First-principles data

Zn3HgW2O8 [P1], -1.2% uniaxial strain along [001] by LC-ωPBE -> calculated bandgap 6.28 eV
tetragonal AlSb (aluminium antimonide) [#136] by GW (G0W0 from HSE06) -> calculated bandgap 1.55 eV; vs experimental value: AlSb (phase not stated): band gap = 1.65 eV (77 K, indirect)
SnBi4S7 [P-3m1], +2.4% uniaxial strain along [11-20] by vdW-DF2 -> calculated bandgap 0.58 eV
Rb2KTeH [P4/mmm] by hybrid DFT (HSE06) -> calculated bandgap 3.23 eV
tetragonal ordered Mg<sub>0.25</sub>Zn<sub>0.75</sub>O [#115], +3% (001) biaxial strain by hybrid DFT (HSE06) -> calculated bandgap 2.85 eV; vs experimental value: Mg0.25Zn0.75O (alloy, wurtzite, P63mc): band gap = 3.8 eV (film, 300 K, optical absorption)
hexagonal Pd2Ge [P-62m] by SOGGA11 -> calculated bandgap 0.00 eV
D022 VPt<sub>3</sub> [#139], [110] axis strained uniaxially by +1.5% by r²SCAN+D3(BJ) -> calculated bandgap 0.00 eV
tetragonal BeCdSi<sub>2</sub>P<sub>4</sub> [#82] by CAM-B3LYP -> calculated bandgap 4.78 eV
tetragonal GeMg<sub>4</sub>SeTe<sub>4</sub> [#139], at 4 GPa by PBEsol+SOC -> calculated bandgap 0.44 eV
trigonal ZrTiNbN<sub>3</sub> [#156] by hybrid DFT (HSE06) -> calculated bandgap 0.00 eV
YZn2Ga2 [I4/mmm], at 3 GPa by LDA (VWN) -> calculated bandgap 0.00 eV
tetragonal ordered Hf<sub>0.5</sub>Zr<sub>0.5</sub>VGe [#99] by WC -> calculated bandgap 0.00 eV
tetragonal Ag<sub>2</sub>CuSiTe<sub>4</sub> [#121] by hybrid DFT (HSE06) -> calculated bandgap 0.00 eV
tetragonal NaAgCdGeSe<sub>4</sub> [#82], [100] axis strained uniaxially by +1% by evGW@r²SCAN -> calculated bandgap 2.20 eV
GeSi3 [P3m1], -1.2% biaxial strain in the (0001) plane by ωB97X -> calculated bandgap 5.18 eV
RbNaZn2Sb2 [P-3m1] by hybrid DFT (HSE06) -> calculated bandgap 1.38 eV
monoclinic ordered Mg<sub>0.5</sub>Zn<sub>0.5</sub>S<sub>0.25</sub>Te<sub>0.5</sub>Se<sub>0.25</sub> [#6], fixed Cd<sub>2</sub>Zn<sub>2</sub>STe<sub>2</sub>Se cell by hybrid DFT (HSE06) -> calculated bandgap 1.75 eV
triclinic PtS<sub>2</sub>Cl<sub>6</sub> [#2] by LAK -> calculated bandgap 2.15 eV
trigonal GaAl<sub>5</sub>P<sub>6</sub> [#156] by hybrid DFT (HSE06) -> calculated bandgap 2.22 eV
Zr2TiPd2In3 [Amm2] by hybrid DFT (HSE06) (remark: doubtful: the cell isn't fully relaxed) -> calculated bandgap 0.00 eV
trigonal ordered Si<sub>0.5</sub>Ge<sub>0.5</sub> [#164], -1.5% (0001) biaxial strain by DFT (PBEsol) -> calculated bandgap 0.00 eV; vs experimental value: Si0.5Ge0.5 (alloy, amorphous): optical gap = 1.43 eV (film, hydrogenated a-Si,Ge:H, about 50 at.% Ge, magnetron sputtered, Tauc plot)
La6Cu2SiGeSe14 [P3], -2.4% uniaxial strain along [1-100] by r²SCAN0 -> calculated bandgap 3.30 eV
tetragonal Mn<sub>2</sub>VAl<sub>3</sub> [#123] by hybrid DFT (HSE06) -> calculated bandgap 0.00 eV
orthorhombic Si<sub>2</sub>CN<sub>4</sub> [#41], under biaxial strain of +1% in the (001) plane, other dimensions fixed by DFT (r2SCAN) -> calculated bandgap 4.91 eV